Calculations on Se3Cl2 (P2_1/c) (uniaxially strained by +1.2% along [100]) with PET-MAD-S 1.6+D3(BJ) (machine-learned potential) yield an average volume per atom of 26 Å3/atom. Calculations on copper peroxide (CuO2) (Fd-3m) (under an applied pressure of 2 GPa) with SevenNet-0 (machine-learned potential) yield an average volume per atom of 11 Å3/atom. Experimentally, CuO2 (Fmmm) at ambient pressure has a volume of 18.93 Å³/atom (diffraction). Calculations on Cs2SnClI5 (I4mm) (under an applied pressure of 2 GPa) with PBE yield an average volume per atom of 40 Å3/atom. With LDA, we obtain for PtSeTe (P3m1) an average volume per atom of 21 Å3/atom. Calculations on Na2PtH6 (Fm-3m) (+1% biaxial strain in the (001) plane) with rVV10 yield an average volume per atom of 11 Å3/atom. Calculations on tantalum pentoxide (Ta2O5) (I4/mmm) (under an applied pressure of 6 GPa) with PET-OMAD-S (machine-learned potential) yield an average volume per atom of 18 Å3/atom. In experiments on Ta2O5 (Pmmm) at ambient pressure, the volume is 12.73 Å³/atom (diffraction). Calculations on Cu2CdSnTe2S2 (Fmm2) (biaxially strained by +1% in the (001) plane) with r2SCAN yield an average volume per atom of 26 Å3/atom. With MS2, we obtain for zinc-blende ZnS (F-43m) (+1.5% uniaxial strain along [111]) an average volume per atom of 20 Å3/atom. Experimentally, unstrained ZnS (F-43m) has a volume of 20.51 Å³/atom (diffraction). With PBEsol, we obtain for Hf3Ni (P6_3/mmc) (under an applied pressure of 5 GPa) an average volume per atom of 18 Å3/atom. With MACE-MPA-0+D3(BJ) (machine-learned potential), we obtain for MgPbO2 (P4mm) an average volume per atom of 17 Å3/atom. Calculations on Co2FeAl (Cmcm) with PBEsol yield an average volume per atom of 11 Å3/atom. With optB86b-vdW, we obtain for ordered Ga0.5Al0.5As0.5Sb0.5 (R3m) an average volume per atom of 27 Å3/atom. With PBE, we obtain for post-perovskite calcium iridate (biaxially strained by +1% in the (001) plane) an average volume per atom of 12 Å3/atom. Experiment gives unstrained CaIrO3 (Cmcm) a volume of 11.30 Å³/atom (100 K, diffraction). With PBEsol, we obtain for Ca2TiSnO6 (I4/m) an average volume per atom of 12 Å3/atom. With MEAM (force field), we obtain for rock-salt titanium nitride (biaxially strained by +1.5% in the (001) plane) an average volume per atom of 10 Å3/atom. In experiments on unstrained TiN (Fm-3m), the volume is 9.49 Å³/atom (diffraction). Calculations on V2RhCoGe2 (Pmn21) with r2SCAN yield an average volume per atom of 13 Å3/atom. With PBE+D3(BJ), we obtain for AuBiH4 (Cmmm) (under an applied pressure of 6 GPa) an average volume per atom of 11 Å3/atom. Calculations on Li2MnFeO4 (P2) (-0.75% uniaxial strain along [010]) with PBEsol yield an average volume per atom of 9 Å3/atom. Calculations on RbAuC2N2 (R-3) (-1.6% biaxial strain in the (0001) plane) with PBE yield an average volume per atom of 27 Å3/atom. Experimentally, unstrained RbAuC2N2 (C2/c) has a volume of 22.07 Å³/atom (diffraction). With LDA, we obtain for Zr3TiO6Se2 (Pm) (at 6 GPa) an average volume per atom of 14 Å3/atom. Calculations on K2AgSb (Cmcm) with PBE yield an average volume per atom of 35 Å3/atom. Experiment gives K2AgSb (C2221) a volume of 33.97 Å³/atom (diffraction). With LDA, we obtain for YAu3 (Pm-3m) an average volume per atom of 19 Å3/atom. Calculations on Dy2IrNi (Fm-3m) with r2SCAN yield an average volume per atom of 19 Å3/atom. Calculations on B2AlGaO6 (R-3) (at 15 GPa) with PBE yield an average volume per atom of 8 Å3/atom. With PBE, we obtain for Li8MnZnSi3 (R3c) an average volume per atom of 15 Å3/atom. Calculations on t-selenium (biaxially strained by +1% in the (0001) plane) with vdW-DF-cx yield an average volume per atom of 26 Å3/atom. In the lab, unstrained Se (P3121) shows a volume of 27.26 Å³/atom (diffraction). Calculations on Hg6SSe5 (P3m1) with PBE yield an average volume per atom of 30 Å3/atom. Calculations on In3Al4P3As4 (R3m) (+1.6% biaxial strain in the (0001) plane) with PBEsol yield an average volume per atom of 25 Å3/atom. Calculations on Ga2AlAs3 (Imm2) (biaxially strained by +0.75% in the (001) plane) with GFN1-xTB (tight binding) yield an average volume per atom of 23 Å3/atom. With PBEsol, we obtain for Pb2GeSn (P3m1) an average volume per atom of 33 Å3/atom. Calculations on alpha-manganese sulfide (Fm-3m) (under an applied pressure of 12 GPa) with revPBE (remark: not the ground state) yield an average volume per atom of 15 Å3/atom. As measured, MnS (Fm-3m) at ambient pressure has a volume of 17.82 Å³/atom (diffraction). Calculations on AlBNSb (Cm) (uniaxially strained by -2.25% along [010]) with SevenNet-0 (machine-learned potential) yield an average volume per atom of 16 Å3/atom.